Simulation summary

crystal	symmetry	case	method	remark	result	measured
cotunnite-type ZrO<sub>2</sub>	Pnma, #62	-	GGA-PBEsol	-	static dielectric constant ε<sub>0</sub> 27	ZrO2 (phase not stated): static permittivity 25 (gate dielectric)
MgZrIrGa	F-43m, #216	-	GGA-PBEsol	-	ΔH<sub>f</sub> -0.6 eV atom⁻¹	-
ordered Ge<sub>0.25</sub>Si<sub>0.75</sub>	P3m1, #156	(0001) plane strained biaxially by -2.4%	r²SCAN	-	mean atomic volume 20 Å^3/atom	-
Ag<sub>2</sub>SnSe<sub>3</sub>	Imm2, #44	-	rev-vdW-DF2	without LO-TO splitting	highest-frequency Γ mode without LO–TO splitting 215 cm-1	-
NbWMo<sub>2</sub>Si<sub>8</sub>	P4/mmm, #123	-	GGA-PBEsol	-	ΔH<sub>f</sub> -0.6 eV atom⁻¹	-
MgZnSeS	Pna21	-	HSE06	-	mixing energy relative to MgZnS<sub>2</sub> and MgZnSe<sub>2</sub> in the Pna21 structure 1.002 meV/atom	-
Zn<sub>4</sub>Ag<sub>3</sub>	I4/mmm, #139	-	PET-OMat-S (machine-learned potential)	without LO-TO splitting	highest-frequency Γ mode without LO–TO splitting 165 cm-1	-
NbRuBi	F-43m	-	PET-MAD-S 1.6 (machine-learned potential)	-	lowest ω<sub>opt</sub>(Γ) (< 0 if imaginary) 168.5 cm-1; directionally averaged lattice thermal conductivity κ<sub>L</sub> at 300 K 11.62 W/(m·K); average lattice thermal conductivity of the isotopically pure crystal at 300 K 11.74 W/(m·K)	-
SrCd<sub>2</sub>Ag<sub>3</sub>	P6/mmm, #191	-	HSEsol	-	calculated electronic band gap 0.0 eV	-
Mg<sub>3</sub>N<sub>2</sub>	P6<sub>3</sub>/mmc, #194	-	r²SCAN	-	mean atomic volume 13 Å^3/atom	-
rhombohedral BN	-	at 3 GPa	DD-r2SCANH	-	calculated electronic band gap 6.2 eV	BN (3-layer polytype, R3m) at ambient pressure: optical gap 5.95 eV (8 K, micro-photoluminescence)
ordered Ba<sub>0.25</sub>Ca<sub>0.75</sub>ZnGe	C2/m, #12	under uniaxial strain of -2.4% in the [001] direction, other dimensions fixed	PET-OMAD-S (machine-learned potential)	-	energy relative to the unstrained structure 5.771 meV/atom; longitudinal stress in uniaxial tension (+) or compression (−) -3.447 GPa	-
MgZnO2	I41/amd	-1.5% biaxial strain in the (001) plane	HSE06	-	calculated minimum direct band gap 4.860 eV	MgZnO2 (alloy, P63mc): band gap 4.5 eV (film)
Cu3Ge	I4/mmm	-	GGA-PBEsol	-	basal-plane ρλ 8.617 10⁻¹⁶ Ω m²	-
Zr<sub>3</sub>PbO<sub>8</sub>	P-43m, #215	-	GGA-PBEsol	-	lowest ω<sub>opt</sub>(Γ) (< 0 if imaginary) 69.90 cm-1; mean clamped-ion dielectric constant 6.200; directionally averaged long-wavelength refractive index 2.490; optical birefringence (extraordinary minus ordinary) 0.000	-
Li2CS3	P21/m	-	rVV10	-	lowest ω<sub>opt</sub>(Γ) (< 0 if imaginary) 48.75 cm-1	-